[hybrid DFT (HSE06)] Rb3CuTiS4 (C222_1): average volume per atom = 30.7 Å³/atom
[DFT (r2SCAN)] orthorhombic CaNbO3 (remark: the magnetic order is undecided): maximum on-site magnetic moment = 0.16 Bohr magnetons, μ_0M_s = 0.00 T, magnitude of the spin polarisation P at the Fermi energy = 0.00 %, FM stabilisation energy against the most favourable competing order = -4 meV per magnetic atom
[r2SCAN+rVV10] Hg8Te (P4/m): spectral width of the hyperbolic region = 0.00 eV, C* value in CIELAB colour space = 3, CIELAB L* = 82, a* (CIE 1976 L*a*b*) = 3, b* value = -1, lowest principal plasma energy = 4.49 eV
[r2SCAN+rVV10] PdS2 (palladium disulfide) (R-3m): lightest principal electron mass = 0.45 m_e, maximum directional electron effective mass = 0.55 m_e, energy separation to the next conduction band at the CBM = 1.51 eV, closest approach in energy of the next band to the lowest conduction band in the vicinity of the CBM = 1.21 eV, energy separation between the CBM and the opposite-spin conduction band edge = 0.00 eV, smallest principal effective mass of holes = 1.03 m_e
[r2SCAN+D4] GeIr3Te2 (P-3m1): ΔE_f = 0.16 eV per atom
[DFT (r2SCAN)] BeSiB2O6 (Fdd2): bulk modulus B_0 = 162 GPa
[DFT (r2SCAN)] Li2NiSi2 (I4_1/amd), temperature: 300 (remark: without scattering by electrons; metallic, and in good metals electrons carry most of the heat; the lattice part leaves out scattering by electrons, so may be too high): r2SCAN Boltzmann-transport lattice thermal conductivity κ_l along the best-conducting direction at room temperature = 4.83 W/m·K, isotope-pure κ_ph at room temperature, averaged over directions (BTE, r2SCAN) = 4.37 W/m·K, κ_ph,a (300 K, r2SCAN BTE) = 4.04 W/m·K, lattice thermal cond. κ_latt ∥ b (T = 300 K, r2SCAN, Boltzmann eq.) = 4.04 W/m·K, κ_ph ∥ c (300 K, BTE, r2SCAN) = 4.83 W/m·K
[DFT (PBEsol)] Li2Cu5S5 (C2), (42-3) surface: surface energy per unit area = 0.49 J m⁻²
[hybrid DFT (HSE06)] MoSBr (F-43m): calculated minimum direct band gap = 1.80 eV
[G₀W₀@r2SCAN] K2HfReO6 (R-3m): band narrowing at E_F from r2SCAN to G0W0 = 2 %, width of the occupied bands in r²SCAN-based single-shot GW = 0.69 eV, Z(E_F) from r2SCAN-based G0W0 = 0.50
[DFT (PBEsol)] Ti3Ta3N7 (R3): total magnetic moment per atom = 0.00 μB/atom
[HSE06 with spin-orbit coupling] Cs4Ba3Bi(CO3)4SeF3 (Pmm2): offset of the smallest direct gap above the band gap from the HSE06 hybrid functional with spin-orbit interaction = 0.00 eV
[DFT (r2SCAN)] La3S4 (Cmmm), spin-orbit: if heavy: ρ(300 K) for 8 nm × 8 nm wire (r2SCAN, SOC-corrected where applicable) = 62.0 uOhm cm
[DFT (r2SCAN)] Co3Ni4CuSi16 (R-3m): ΔE_f = -0.34 eV per atom
[hybrid DFT (HSE06)] Zn2SnS2Cl4 (P-4m2): calculated minimum direct band gap = 2.96 eV, calculated band gap in the presence of spin-orbit coupling = 2.73 eV
[DFT (r2SCAN)] Ga4SbSi3P3N12 (P-43n): total magnetic moment per atom = 0.00 μB/atom
[the bands' velocities (r2SCAN, with PBEsol's spin-orbit correction)] Sc4RhPt3 (Im-3m), spin-orbit: if heavy: unscreened free-carrier plasma energy (r2SCAN meta-GGA, any SOC correction included) = 6.27 eV
[DFT (PBEsol)] Heusler ScPd2Sn: electron-phonon resistivity at 300 K = 51.5 uOhm cm [experiment: resistivity = 86.38 μΩ cm (polycrystal, 300 K, ac van der Pauw four-probe)]
[r2SCAN+rVV10] IrTe2 (iridium ditelluride) (Pa-3), (1 0 0) facet: surface energy per unit area = 0.63 J m⁻²
[r2SCAN+rVV10] (OF2)(SF6) (P1): total magnetic moment per atom = 0.00 μB/atom
[DFT (r2SCAN)] LaRu2RhB2 (Pmma): theoretical density = 9.51 g/cc, signed distance to the hull of all other phases (positive above) = 28 meV atom⁻¹, cohesive energy = 6.30 eV per atom, total DOS at the Fermi energy = 0.51 per eV per atom
[hybrid DFT (HSE06)] YScO2S (P3m1): calculated minimum direct band gap = 4.15 eV, calculated band gap in the presence of spin-orbit coupling = 3.64 eV
[r2SCAN+rVV10] In2SbSe2 (C2/m): average volume per atom = 28.3 Å³/atom
[G₀W₀@r2SCAN] C16H20B2N2 (P-1): calculated E_g,dir − E_g (G0W0, no excitonic effects) = 0.03 eV